Simulation summary

[HSE06] ordered AlP0.4As0.6 [#160], (11-20)-oriented surface, 7.9-Å-thick slab: ionization potential = 6.0 eV
[HSE06] ordered In0.5Ga0.5P [#156], (11-20)-oriented surface, 6.1-Å-thick slab: ionization potential = 5.9 eV
[PBEsol] B2Te5 [#87], (1 0 0)-oriented surface, 8.0-Å-thick slab: ionization potential = 5.0 eV
[HSE06@PBE] β-Ge3N4 [P63/m], (0001) surface, 4.6 Å film: ionization potential = 6.9 eV
[PBEsol] ordered In0.5Al0.5Sb [#160], (11-20)-oriented surface, 11.2-Å-thick slab: ionization potential = 4.7 eV
[r2SCAN] BiCdS2Br [#12], (0 1 0)-oriented surface, 8.0-Å-thick slab: ionization potential = 6.4 eV
[PBEsol] rhombohedral germanium(II) telluride, (11-20)-oriented surface, 6.2-Å-thick slab: ionization potential = 4.8 eV
[HSE06] hexagonal GeSb2Te4 [R-3m], sheet, 2 layers: ionization potential = 4.8 eV
[AM05] HInO2 [#31], (1 0 0)-oriented surface, 9.9-Å-thick slab: ionization potential = 6.4 eV
[PBE+D3(BJ)] rutile tin(IV) oxide [#136], (1 0 1)-oriented surface, 10.8-Å-thick slab: ionization potential = 7.0 eV; vs measured: SnO2 (P42/mnm): ionisation energy = 7.9 eV
[HSE06@PBE] δ-gallium monoselenide, two-dimensional structure, N = 2 layers: ionization potential = 5.9 eV; vs measured: GaSe (P-6m2): ionisation energy = 5.4 eV (ultraviolet photoemission in ultrahigh vacuum)
[PBEsol] Pb5Se4Te [C2/m], (100) surface, 18.9 Å film: ionization potential = 4.5 eV
[PBE] ZrO2 [P42/nmc], (100) surface, 3.6 Å film: ionization potential = 6.0 eV
[HSE06@PBE] ZnBeSTe [#8], (0 1 0)-oriented surface, 9.7-Å-thick slab: ionization potential = 6.2 eV
[PBE] tetragonal scheelite bismuth vanadium tetraoxide [#88], (0 0 1)-oriented surface, 8.7-Å-thick slab: ionization potential = 6.9 eV
[PBEsol] ScInN2 [P4/mmm], (110) surface, 4.6 Å film: ionization potential = 3.9 eV
[PBE+D3(BJ)] HgNa2O2, (110)-oriented film, ≈7 Å thick, Hg → Ca substitution at the outermost Hg sites: ionization potential = 2.4 eV
[rev-vdW-DF2] HfZrS4 [C2/m], sheet, 2 layers: ionization potential = 6.6 eV
[LDA] Ga2In3As5 [R3m], (11-20) surface, 6.3 Å film: ionization potential = 5.1 eV
[PBE] hexagonal diamond elemental silicon [#194], (10-10)-oriented surface, H-terminated 6.6 Å slab: ionization potential = 4.6 eV
[PBEsol+U] HfTiO4 [P21/m], (010) surface, 7.7 Å film: ionization potential = 7.4 eV
[HSE06] InAlO3 [Cc], (010) surface, 12.1 Å film: ionization potential = 7.7 eV
[HSE06@PBE] Ga2AlAs3 [Imm2], (100) surface, 10.1 Å film: ionization potential = 5.4 eV
[HSE06@PBE] NaBaBi [P-62m], (10-10) surface, 14.8 Å film: ionization potential = 3.0 eV
[vdW-DF] Ge3Si [C2/m], (100) surface, 19.5 Å film, hydrogen-capped: ionization potential = 4.6 eV
[r2SCAN] SiWO4 [Cmmm], (100) surface, 12.7 Å film: ionization potential = 5.4 eV
[rVV10] AuI (aurous iodide) [#138], two-dimensional structure, N = 3 layers: ionization potential = 4.9 eV
[r2SCAN] ScSbSeTe2, sheet (remark: doubtful): ionization potential = 5.3 eV
[LDA] As2Se3 [C2/m], sheet, 1 layer: ionization potential = 5.4 eV
[PBEsol] Na2Se3 (disodium triselenide) [#36], (1 1 0)-oriented surface, 5.8-Å-thick slab: ionization potential = 4.6 eV
[HSE06@PBE] ordered PbS0.8Te0.2 [#87], (1 1 0)-oriented surface, 6.7-Å-thick slab: ionization potential = 4.5 eV
[r2SCAN] ordered Sc0.8Al0.2N [#139], (1 1 0)-oriented surface, 6.6-Å-thick slab: ionization potential = 3.7 eV